First-principles data

Al3SbAs2 in P3m1 by PET-OMAD-S+D3(BJ) (machine-learned potential) -> c44 29.05 GPa
Fe3Co4Ni2Ga3 in P-3m1 by PET-OMat-S (machine-learned potential) -> c44 43.66 GPa, ν_VRH 0.382, longitudinal sound speed in the polycrystalline material 5.250 km/s, polycrystalline shear wave velocity 2.295 km/s, Debye temperature Θ_D from the average sound velocity 338.9 K
Mg4GeSiO8 in P3m1 by MACE-MPA-0 (machine-learned potential) -> c44 65.25 GPa
ZrSiS (zirconium silicon sulfide) in P4/nmm by LDA -> c44 96.65 GPa, ν_VRH 0.217, longitudinal sound speed in the polycrystalline material 7.475 km/s, polycrystalline shear wave velocity 4.492 km/s, Debye temperature Θ_D from the average sound velocity 584.5 K
hexagonal close-packed aluminum by PET-OMAD-S (machine-learned potential) -> c44 9.32 GPa
BaSi2 in P6/mmm by PET-OMAD-S (machine-learned potential) -> c44 42.80 GPa, ν_VRH 0.351, longitudinal sound speed in the polycrystalline material 4.042 km/s, polycrystalline shear wave velocity 1.936 km/s, Debye temperature Θ_D from the average sound velocity 223.4 K [observed: BaSi2 (Pnma): longitudinal speed of sound 4.1 km/s (measured sound velocity), Debye temperature 260 K]
NbTa2 in P-3m1 by PET-OMat-S (machine-learned potential) -> c44 33.91 GPa, ν_VRH 0.420, longitudinal sound speed in the polycrystalline material 3.995 km/s, polycrystalline shear wave velocity 1.483 km/s, Debye temperature Θ_D from the average sound velocity 190.2 K
NiAg9 in P-6m2 by MACE-MPA-0 (machine-learned potential) -> c44 23.75 GPa, ν_VRH 0.344, longitudinal sound speed in the polycrystalline material 3.554 km/s, polycrystalline shear wave velocity 1.732 km/s, Debye temperature Θ_D from the average sound velocity 223.6 K
MgCdSe2 in P3m1 by PET-OMAD-S (machine-learned potential) -> c44 11.10 GPa, ν_VRH 0.377, longitudinal sound speed in the polycrystalline material 3.780 km/s, polycrystalline shear wave velocity 1.680 km/s, Debye temperature Θ_D from the average sound velocity 187.7 K
Hf3Si3N8 in R3 by MACE-MPA-0+D3(BJ) (machine-learned potential) -> c44 76.25 GPa, ν_VRH 0.289, longitudinal sound speed in the polycrystalline material 6.038 km/s, polycrystalline shear wave velocity 3.289 km/s, Debye temperature Θ_D from the average sound velocity 486.4 K
rock-salt lanthanum monoselenide by r²SCAN -> c44 18.06 GPa, ν_VRH 0.298, longitudinal sound speed in the polycrystalline material 4.322 km/s, polycrystalline shear wave velocity 2.320 km/s, Debye temperature Θ_D from the average sound velocity 252.8 K [observed: Debye temperature 231 K (calorimetric, low-temperature specific heat)]
bcc sodium by GGA-PBE -> c44 6.12 GPa, ν_VRH 0.344 [observed: C44 4.19 GPa (single crystal, 299 K, adiabatic), Poisson's ratio 0.34 (bcc, 298 K, annealed)]
NbP (niobium phosphide) in I41md by RPBE -> c44 101.6 GPa, ν_VRH 0.257, longitudinal sound speed in the polycrystalline material 7.122 km/s, polycrystalline shear wave velocity 4.075 km/s, Debye temperature Θ_D from the average sound velocity 531.3 K [observed: C44 109 GPa (tetragonal non-centrosymmetric, single crystal, 77 K, ultrasound pulse-echo)]
Mo (molybdenum) by LAK -> c44 93.38 GPa [observed: C44 110 GPa (bcc, single crystal, 298 K)]
Fe6MnPt in P4/mmm by PET-OMat-S (machine-learned potential) -> c44 105.1 GPa
HfMoSi in P3m1 by PET-OMAD-S (machine-learned potential) -> c44 69.09 GPa, ν_VRH 0.380, longitudinal sound speed in the polycrystalline material 4.533 km/s, polycrystalline shear wave velocity 1.992 km/s, Debye temperature Θ_D from the average sound velocity 258.5 K
Ta2ZrMoC2 in P3m1 by PET-OMAD-S (machine-learned potential) -> c44 47.61 GPa, ν_VRH 0.334, longitudinal sound speed in the polycrystalline material 5.212 km/s, polycrystalline shear wave velocity 2.603 km/s, Debye temperature Θ_D from the average sound velocity 362.0 K
InGaN2 in P3m1 by PET-OMAD-S (machine-learned potential) -> c44 55.38 GPa
ScInN2 in R-3m by PET-OMat-S (machine-learned potential) -> c44 74.37 GPa
Au (gold) by GGA-PBEsol -> c44 35.32 GPa [observed: C44 42 GPa (cubic, single crystal, 296.5 K)]
Zn6S5Se in P-4m2 by PET-OMAD-S+D3(BJ) (machine-learned potential) -> c44 45.08 GPa, ν_VRH 0.321, longitudinal sound speed in the polycrystalline material 5.165 km/s, polycrystalline shear wave velocity 2.655 km/s, Debye temperature Θ_D from the average sound velocity 330.8 K
Co3Ni2Ag in P-3m1 by SevenNet-l3i5 (machine-learned potential) -> c44 42.68 GPa, ν_VRH 0.337, longitudinal sound speed in the polycrystalline material 5.397 km/s, polycrystalline shear wave velocity 2.677 km/s, Debye temperature Θ_D from the average sound velocity 390.6 K
GeSn2N4 in I-42d by PET-MAD-S 1.6 (machine-learned potential) -> c44 100.4 GPa, ν_VRH 0.263, H_V (empirical estimate) 9.443 GPa
AlAg in P4/mmm by EAM (force field) -> c44 38.94 GPa, ν_VRH 0.357, longitudinal sound speed in the polycrystalline material 4.443 km/s, polycrystalline shear wave velocity 2.093 km/s, Debye temperature Θ_D from the average sound velocity 274.0 K
Sn2C3Si3 in P3m1 by MACE-MPA-0 (machine-learned potential) -> c44 4.40 GPa
NbN in Fm-3m by GGA-PBEsol -> c44 83.27 GPa, ν_VRH 0.317, longitudinal sound speed in the polycrystalline material 7.918 km/s, polycrystalline shear wave velocity 4.096 km/s, Debye temperature Θ_D from the average sound velocity 618.8 K [observed: C44 117 GPa (295 K, neutron scattering), Poisson's ratio 0.26 (sound velocity), Debye temperature 363 K (calorimetric, heat capacity); NbN (hexagonal epsilon-NbN, P63/mmc): longitudinal speed of sound 8.77 km/s (ceramic, 300 K, ultrasonic interferometry), transverse speed of sound 4.91 km/s (ceramic, 300 K, ultrasonic interferometry)]
In4AsPN2 in P-42m by GGA-PBEsol -> c44 38.14 GPa, ν_VRH 0.340, H_V (empirical estimate) 4.695 GPa, longitudinal sound speed in the polycrystalline material 4.631 km/s, polycrystalline shear wave velocity 2.279 km/s, Debye temperature Θ_D from the average sound velocity 278.1 K
Ta2VN3 in P-6 by MACE-MPA-0 (machine-learned potential) -> c44 76.50 GPa
CeIrAs in P63/mmc by PET-OMat-S (machine-learned potential) -> c44 29.60 GPa, ν_VRH 0.427
Re5As4 in I4/m by PET-OMAD-S (machine-learned potential) -> c44 59.02 GPa
Li in Im-3m by GGA-PBEsol -> c44 10.69 GPa, direction-averaged Drude plasma frequency 6.717 eV, (ρλ)_avg over directions 9.383 10⁻¹⁶ Ω m², ν_VRH 0.360 [observed: C44 8.8 GPa (298 K, EBSD-coupled nanoindentation), plasma energy 6.4 eV (Drude fit to optical data), Poisson's ratio 0.36 (bcc, 298 K)]
Y3Si2F in P-4m2 by PET-MAD-S 1.6 (machine-learned potential) -> c44 14.10 GPa